C6H16CdN2O11 (space group C2/c, no. 15) by r2SCAN+rVV10 -> bulk-to-shear modulus ratio 2.11, P-wave velocity VP 4.00 km/s, transverse speed of sound 2.16 km/s, average sound velocity 2.41 km/s, T_Debye 350 K, minimum lattice thermal conductivity 1.1 W m-1 K-1
C9H11O3N (space group P1, no. 1) by r2SCAN+rVV10 -> atomic volume 8.9 Å³/atom; vs experiment: volume 9.32 Å³/atom (173 K, diffraction)
Fe8Al3 (space group R-3m) by r2SCAN -> E_form -0.17 eV per atom
BaMgGa (space group Pnma, no. 62) by r2SCAN -> plasma frequency 2.83 eV, vF,rms 3.11 ×10⁵ m/s, product of electrical resistivity ρ and carrier mean free path λ 21.3 ×10⁻¹⁶ Ω m², minimum plasma frequency 2.48 eV, largest intraband plasma frequency 3.14 eV, product of resistivity and electron mean free path along the most favourable axis 16.8 ×10⁻¹⁶ Ω m²
Hf2ZrNiIr2Al3 (space group Amm2) by r2SCAN -> 400–700 nm absorption cross section per volume of a sphere in water in the small-particle limit 12 μm²/μm³, 700–1350 nm absorption cross section per volume of a sphere in water in the small-particle limit 4.3 μm²/μm³
C8H8N2OS (space group P-1, no. 2) by r2SCAN+rVV10 -> absolute value of the nuclear quadrupole coupling constant of sulfur 36.5 MHz, highest pure quadrupole resonance frequency of sulfur 18.7 MHz
Ca2InS4 (space group P-1) by r2SCAN -> effective hole mass along a direction 13 degrees from the crystallographic b axis 3.7 m0, valence-band hole effective mass at an angle of 13° to a 8.8 m0
Cs4FeO4 (space group P21/c, no. 14) by r2SCAN+U -> electron m* (∥ b) 13 m0, conduction-band effective mass along c 44 m0
LuRuB2 (space group Pnma) by r2SCAN -> absolute value of the nuclear quadrupole coupling constant of ruthenium 65.1 MHz, highest pure quadrupole resonance frequency of ruthenium 17.6 MHz, electric field gradient Vzz at B 0.38 ×10²¹ V/m², quadrupole asymmetry parameter for boron 0.81, absolute value of the nuclear quadrupole coupling constant of boron 0.370 MHz, highest pure quadrupole resonance frequency of boron 0.204 MHz
BaMg3Sn2 (space group C2/m, no. 12) by r2SCAN -> g(EF) 0.24 per eV per atom
C5H9NS2 (space group P-1, no. 2) by r2SCAN+rVV10 -> energy above the hull (EAH) 99 meV/atom, crystal binding energy relative to isolated atoms 4.27 eV per atom, density 1.42 g/cm^3
W2CoRh5 (space group Amm2, no. 38) by r2SCAN -> elastic modulus c11 537 GPa, elastic modulus c12 171 GPa, elastic modulus c13 201 GPa, elastic modulus c22 513 GPa, elastic modulus c23 179 GPa, elastic modulus c33 503 GPa
VWRu2 (space group P4/mmm, no. 123) by r2SCAN -> E_form -0.11 eV per atom
VAu2 (space group Immm, no. 71) by r2SCAN -> average Bader volume of V 10.6 Å³, average Bader volume of Au 19.7 Å³
MgTaCo4 (space group F-43m, no. 216) by r2SCAN -> ⟨μ_spin(Co)⟩ including induced moments 1.27 μB
Rb2CaEuBi2 (space group P-4m2) by r2SCAN+rVV10 -> average Bader volume of Rb 35.5 Å³, average Bader volume of Ca 17.8 Å³, average Bader volume of Eu 26.2 Å³, average Bader volume of Bi 72.1 Å³